Calculated properties

3R-ScAgO2
functional: r²SCAN
ρ: 5.531 g/cc
average distance from each atom to its closest neighbor: 2.086 Å
lattice parameter a: 3.213 Å
lattice parameter c: 18.62 Å
average distance from the Sc site to its 6 nearest neighbors: 2.121 Å
measured: a = 3.211, c = 18.538 Å (3-layer polytype, powder)

In2HfMnSi2 (space group P-3m1)
functional: PBE
ρ: 7.753 g/cc
average distance from each atom to its closest neighbor: 2.786 Å
lattice parameter a: 4.749 Å
lattice parameter c: 5.693 Å
average distance from the Mn site to its 14 nearest neighbors: 3.040 Å

orthorhombic Ni2InAl3 (space group Fmm2)
functional: PBEsol
ρ: 5.857 g/cc
average distance from each atom to its closest neighbor: 2.505 Å
lattice parameter a: 4.986 Å
b-axis lattice constant: 8.594 Å
lattice parameter c: 8.288 Å
average distance from the Ni site to its 10 nearest neighbors: 2.529 Å

monoclinic Y2Hf2O7 (space group C2/m)
functional: PBEsol
ρ: 6.118 g/cc
average distance from each atom to its closest neighbor: 2.009 Å
lattice parameter a: 6.858 Å
b-axis lattice constant: 9.419 Å
lattice parameter c: 5.516 Å
conventional-cell β: 99.85 deg